Fe4CoAl5 [P4/mmm] by r2SCAN => maximum local magnetic moment 2.47 μ_B, Js 0.00 T, unsigned degree of spin polarisation at EF 0.00 %, energy gain of the FM state over the most stable alternative spin configuration -59.5 meV per magnetic atom
Mn2FeAl3 [P4/mmm] by r2SCAN => maximum local magnetic moment 2.83 μ_B, Js 0.44 T, unsigned degree of spin polarisation at EF 8 %, energy gain of the FM state over the most stable alternative spin configuration -40 meV per magnetic atom
ReFe15 [Pm-3m] by r2SCAN => maximum local magnetic moment 2.81 μ_B, Js 2.25 T, unsigned degree of spin polarisation at EF 20 %, energy gain of the FM state over the most stable alternative spin configuration 119 meV per magnetic atom
Sr2Ru3O8 [C2/m] by r2SCAN => maximum local magnetic moment 1.06 μ_B, Js 0.00 T, energy gain of the FM state over the most stable alternative spin configuration -75 meV per magnetic atom
TaMnPt6 [P4/mmm] by r2SCAN => maximum local magnetic moment 4.25 μ_B, Js 0.47 T, unsigned degree of spin polarisation at EF 7 %, energy gain of the FM state over the most stable alternative spin configuration 5 meV per magnetic atom
La3NiGe2 [Pnma] by r2SCAN (remark: the magnetic order is undecided) => maximum local magnetic moment 0.11 μ_B, Js 0.07 T, unsigned degree of spin polarisation at EF 51 %
YMn2Si2 [I4/mmm] by r2SCAN => maximum local magnetic moment 2.38 μ_B, Js 0.00 T, unsigned degree of spin polarisation at EF 0.00 %, energy gain of the FM state over the most stable alternative spin configuration -28 meV per magnetic atom [experiment: ordered moment = 2.4 μB (for Mn)]
double perovskite Sr2NiMoO6 [I4/m] by r²SCAN+U => maximum local magnetic moment 1.70 μ_B, Js 0.00 T, energy gain of the FM state over the most stable alternative spin configuration -17 meV per magnetic atom [experiment: ordered moment = 1.92 μB (for Ni, 2 K, neutron powder diffraction)]
MnNi6Al [Fm-3m] by r2SCAN => maximum local magnetic moment 3.48 μ_B, Js 0.82 T, unsigned degree of spin polarisation at EF 21.7 %, energy gain of the FM state over the most stable alternative spin configuration 36 meV per magnetic atom [experiment: Mn0.5Al0.5Ni3 (alloy, Pm-3m): saturation moment per atom = 0.465 μB (Spontaneous magnetisation extrapolated to 0 K)]
ScMn2B [Cmcm] by r2SCAN => maximum local magnetic moment 2.78 μ_B, Js 0.00 T, unsigned degree of spin polarisation at EF 0.00 %, energy gain of the FM state over the most stable alternative spin configuration -104 meV per magnetic atom
Ru2FeSi [R-3m] by r2SCAN => maximum local magnetic moment 3.24 μ_B, Js 0.00 T, unsigned degree of spin polarisation at EF 0.00 %, energy gain of the FM state over the most stable alternative spin configuration -70 meV per magnetic atom [experiment: Ru2FeSi (Heusler, L21/B2, Fm-3m): ordered moment = 3.7 μB (for Fe, 4.2 K)]
BiNi2ScO6 [R3] by r2SCAN => maximum local magnetic moment 1.59 μ_B, Js 0.00 T, energy gain of the FM state over the most stable alternative spin configuration -53 meV per magnetic atom
YCrTeO6 [P-31c] by r2SCAN => maximum local magnetic moment 2.39 μ_B, Js 0.00 T, energy gain of the FM state over the most stable alternative spin configuration -8 meV per magnetic atom
Fe13Pt3 [Amm2] by r2SCAN => maximum local magnetic moment 3.03 μ_B, Js 2.21 T, unsigned degree of spin polarisation at EF 50 %, energy gain of the FM state over the most stable alternative spin configuration 87 meV per magnetic atom
Fe2GaO2(BO3) [Pbam] by r²SCAN+U (remark: the magnetic order is undecided) => maximum local magnetic moment 3.41 μ_B, Js 0.53 T, energy gain of the FM state over the most stable alternative spin configuration -13 meV per magnetic atom
ReCo2 [Fd-3m] by r2SCAN => maximum local magnetic moment 1.96 μ_B, Js 1.26 T, unsigned degree of spin polarisation at EF 59 %, energy gain of the FM state over the most stable alternative spin configuration 127 meV per magnetic atom
W3MnB3 [Cmcm] by r2SCAN (remark: the magnetic order is undecided) => maximum local magnetic moment 1.84 μ_B, Js 0.30 T, unsigned degree of spin polarisation at EF 1 %, energy gain of the FM state over the most stable alternative spin configuration 1 meV per magnetic atom
MnGe2Se4 [R-3m] by r²SCAN+rVV10 => maximum local magnetic moment 3.85 μ_B, Js 0.00 T, unsigned degree of spin polarisation at EF 0.00 %, energy gain of the FM state over the most stable alternative spin configuration -45 meV per magnetic atom
Mn2O(BO3) [P21/c] by r²SCAN+U => maximum local magnetic moment 4.16 μ_B, Js 0.00 T, energy gain of the FM state over the most stable alternative spin configuration -13 meV per magnetic atom
TbSc2 [R-3m] by r2SCAN (remark: 4f moments left out) => maximum local magnetic moment 0.34 μ_B, Js 0.00 T, unsigned degree of spin polarisation at EF 0.00 %, energy gain of the FM state over the most stable alternative spin configuration -28 meV per magnetic atom
MnPt [P4/mmm] by r2SCAN => maximum local magnetic moment 4.05 μ_B, Js 0.00 T, unsigned degree of spin polarisation at EF 0.00 %, energy gain of the FM state over the most stable alternative spin configuration -182 meV per magnetic atom [experiment: ordered moment = 4.3 μB (tetragonal, for Mn, 290 K)]
MnCo2Al4 [R-3m] by r2SCAN => maximum local magnetic moment 3.17 μ_B, Js 0.00 T, unsigned degree of spin polarisation at EF 0.00 %, energy gain of the FM state over the most stable alternative spin configuration -15 meV per magnetic atom
CsCl-type FeRh by r2SCAN => maximum local magnetic moment 3.43 μ_B, Js 1.92 T, unsigned degree of spin polarisation at EF 82 %, energy gain of the FM state over the most stable alternative spin configuration 56 meV per magnetic atom [experiment: ordered moment = 3 μB (CsCl structure, for Fe, neutron scattering), saturation moment per atom = 1.85 μB (CsCl-type, polycrystal, 52.0 at.% Rh; high-temperature ferromagnetic phase, extrapolated to 0 K, magnetization)]
perovskite CaMoO3 by r2SCAN => maximum local magnetic moment 0.86 μ_B, Js 0.00 T, energy gain of the FM state over the most stable alternative spin configuration -90 meV per magnetic atom